CoAgSi2 in Pmc21 by PBE → volume per atom 14.4 A^3/atom
CoCu₃Sn₄ in #164 by PBEsol → volume per atom 17.7 A^3/atom
Th₄CdCu in #97 by SevenNet-0 (machine-learned potential) → volume per atom 28.0 A^3/atom
HfTi₂Ni₃Sn₃ in #44 by SevenNet-0 (machine-learned potential) → volume per atom 18.1 A^3/atom
HfTi₃N₂ in #38 by r2SCAN → volume per atom 13.1 A^3/atom
Pt3Ge2 in Cmcm by MACE-MPA-0 (machine-learned potential) → volume per atom 16.4 A^3/atom [experiment: Pt3Ge2 (Pnma): volume 15.83 Å³/atom (diffraction)]
AuAg in #166 by SevenNet-0 (machine-learned potential) → volume per atom 18.1 A^3/atom
La₂HfZrO₇ in #74 by PBE → volume per atom 14.5 A^3/atom
Zr₃SiO₈ in #10 by r2SCAN → volume per atom 11.6 A^3/atom
ScAl₂InO₆ in #8 by PBEsol → volume per atom 11.1 A^3/atom
Cs₄NaAgTa₂S₈ in #22 by MACE-MPA-0 (machine-learned potential) → volume per atom 35.7 A^3/atom
Ag₆Pb₆Au₂BiSb in #38 by PBEsol → volume per atom 23.8 A^3/atom
LaYV₂O₈ in #119 by PW91 → volume per atom 14.5 A^3/atom
Sr3CrN3 in P63/m by MACE-MPA-0 (machine-learned potential) → volume per atom 19.9 A^3/atom
NbMoW₂Se₈ in #25 by r2SCAN+D3(BJ) → volume per atom 20.8 A^3/atom
Si₄Ge₃C in #156 by SevenNet-0 (machine-learned potential) → volume per atom 18.6 A^3/atom